DFT results

- Cd4SnS3Te2 (I4mm): MACE-MPA-0 (machine-learned potential) volume 26 A^3/atom
- monoclinic ordered Ga0.5Al0.5N (No. 8), -1.2% (100) biaxial strain: DFT-PBE volume 11 A^3/atom
- trigonal ordered In0.25Ga0.75Se (No. 156): r2SCAN+D3(BJ) volume 26 A^3/atom
- PbSrTi2O6 (P4mm): SevenNet-0 (machine-learned potential) volume 13 A^3/atom
- orthorhombic InYBa2Se5 (No. 36), -0.5% (001) biaxial strain: DFT-r2SCAN volume 30 A^3/atom [lab value: unstrained InYBa2Se5 (Cmc21): volume = 29.37 Å³/atom (153 K, diffraction)]
- Zn5Se3Te2 (Imm2), -1% uniaxial strain along [001]: Stillinger-Weber (force field) volume 25 A^3/atom
- orthorhombic CuCoMo2 (No. 25), under 8 GPa pressure: DFT-PBE volume 13 A^3/atom
- monoclinic titanium orthosilicate (No. 9): DFT-r2SCAN volume 21 A^3/atom